First-principles data

PBE+D3(BJ) gives Sb2Te3 in R-3m (at 1.5 GPa) (remark: without LO-TO splitting) a highest phonon wavenumber at q = 0 (without LO–TO splitting) of 171 cm^-1. In the lab, Sb2Te3 (rhombohedral, R-3m) at ambient pressure shows a highest zone-centre phonon of 165 cm⁻¹ (Raman spectroscopy).

PBEsol predicts that CaMgOS in Cm has a formation energy of -2.2 eV per atom.

MS2 gives an atomically thin sheet of ordered Sn0.5Ge0.5O (remark: doubtful: it includes the strain energy of another functional's geometry) a formation energy of -1.1 eV per atom.

PBEsol predicts that GaPO4 in I-4 has a computed bandgap of 4.8 eV. In experiments on GaPO4 (P3121), the band gap is 7.1 eV.